crystal, space group, theory, equilibrium volume predicted by a machine-learned interatomic potential [Å³ per atom], formation energy from a machine learning potential at its own optimized geometries [eV/atom], MLIP energy above competing phases (MLIP-relaxed structures) [meV per atom], measured
NbO2, C2/m, "the learned potential PET-MAD, at its own relaxed structure and not DFT's", 11.51, -2.769, 22, "NbO2 (I41/a): volume = 11.68 Å³/atom (diffraction), formation enthalpy = -796.2 kJ/mol (298 K)"